Computed values

Within r2SCAN, CdIn5Pd2 [No. 38] is found to have a calculated band gap of 0.00 eV. Ba2GeSiSr2 [No. 115] was studied in vdW-DF-C09, where its calculated band gap equals 0.33 eV. Within OFR2, ZrI2 (zirconium diiodide) [No. 160] is found to have a calculated band gap of 0.60 eV. In the lab, ZrI2 (α (β-MoTe2 type), P21/m) shows a band gap of 0.1 eV (approximate, electrical). Within PBEsol+D3+SOC, cyclohexaselenium (selenium) (at a pressure of 4.5 GPa) is found to have a calculated band gap of 0.94 eV. When Se (rhombohedral (Se6 rings), R-3) at ambient pressure is measured, the band gap is 1.9 eV. Within PBEsol+SOC, FeSe (ferrous selenide) [No. 194] is found to have a calculated band gap of 0.00 eV. Within HSE06, Cs4Mg2Cd2Sb3As [Fmm2] (at 1.5 GPa) is found to have a calculated band gap of 0.84 eV. Within HSE12s, A7 phosphorus [No. 166] (under biaxial strain of -3% in the (0001) plane) is found to have a calculated band gap of 0.00 eV. In the lab, unstrained P (black phosphorus, Cmce) shows a band gap of 0.31 eV (300 K). Within SCAN, GaInLi2S4 [No. 121] is found to have a calculated band gap of 2.48 eV. Within HSE06, NaTaF6 [P42/mcm] is found to have a calculated band gap of 8.49 eV. CaFeSn [No. 129] was studied in PBEsol+DMFT, where its calculated band gap equals 0.00 eV. Within HSE06, InBNP [C2/m] is found to have a calculated band gap of 1.83 eV. Within r2SCAN, CuBS2 [I-42d] (+3.38% shear strain between [110] and [001]) is found to have a calculated band gap of 1.94 eV. Experiment gives CuBS2 (I-42d) an optical gap of 3.61 eV (at an unstated temperature, by diffuse reflectance, on a powder). MoNbS4 [No. 160] (strained +1.5% in shear between [11-20] and [1-100]) was studied in r2SCAN+D3(BJ), where its calculated band gap equals 0.00 eV. Within DD-r2SCANH, C6H6BIO2 [P-1] is found to have a calculated band gap of 5.99 eV. Fe2Mn [C2/m] (+3% uniaxial strain along [010], other dimensions held) was studied in HSE03, where its calculated band gap equals 0.00 eV. AlLu4Mg3 [No. 123] was studied in AM05, where its calculated band gap equals 0.00 eV.